Computed values

MgCdBeZnS4 [I-4] / GGA-PBEsol / hole eff. mass (directional harmonic avg.) 0.489 mₑ
SrRbCsH4 [Cmcm] / r2SCAN meta-GGA / hole eff. mass (directional harmonic avg.) 1.450 mₑ / modulus of rigidity (Hill average) 10.36 GPa / Young's modulus (Voigt–Reuss–Hill average) 25.56 GPa / ν_H 0.234 / longitudinal wave velocity of the polycrystalline aggregate 3.199 km/s
Pb3CdS4 [P4/mmm] / MS-B86bl / hole eff. mass (directional harmonic avg.) 0.129 mₑ
chalcopyrite CdSiAs2, -2.25% (100) biaxial strain / r2SCAN meta-GGA / hole eff. mass (directional harmonic avg.) 0.170 mₑ / strain energy per atom 8.202 meV per atom / mean in-plane normal stress in the tension-positive convention -2.401 GPa
LiNaK4B2P4 [Cm], under 3 GPa pressure / PBEsol+D3 / hole eff. mass (directional harmonic avg.) 0.976 mₑ
AlAuGeSe4 [I-4] / HSE06 hybrid DFT (remark: doubtful) / hole eff. mass (directional harmonic avg.) 1.282 mₑ
brookite TiO2 [Pbca] / WC / hole eff. mass (directional harmonic avg.) 1.489 mₑ; vs measured: TiO2 (anatase, I41/amd): hole mass 0.8 m_e
Zn3CdS3Se [Amm2] / LAK / hole eff. mass (directional harmonic avg.) 0.464 mₑ
Sb4TeSe3Br4 [P3m1] / TM / hole eff. mass (directional harmonic avg.) 0.858 mₑ
SnHf2SSe5 [Cm] / r2SCAN+D3(BJ) / hole eff. mass (directional harmonic avg.) 0.527 mₑ
BiInK2I6 [R3] / mBEEF / hole eff. mass (directional harmonic avg.) 0.161 mₑ
ZnPbSSe [R3m], at the lattice parameters of HgZnSSe / r2SCAN meta-GGA / hole eff. mass (directional harmonic avg.) 1.071 mₑ
double perovskite MoZnBa2O6 / LAK (remark: doubtful) / hole eff. mass (directional harmonic avg.) 0.896 mₑ
WPbBa2O6 [C2/m] / optB88-vdW (remark: doubtful) / hole eff. mass (directional harmonic avg.) 0.461 mₑ
AlAgGeS4 [C2] / r2SCAN meta-GGA (remark: doubtful) / hole eff. mass (directional harmonic avg.) 2.238 mₑ
2H-CuAlO2 [P63/mmc], +1.6% uniaxial strain along [11-20] / r2SCAN+D3(BJ) (remark: doubtful) / hole eff. mass (directional harmonic avg.) 8.321 mₑ; vs measured: unstrained CuAlO2 (delafossite 3R, R-3m): hole mass 0.6 m_e (single crystal, in the basal plane, 300 K, ARPES)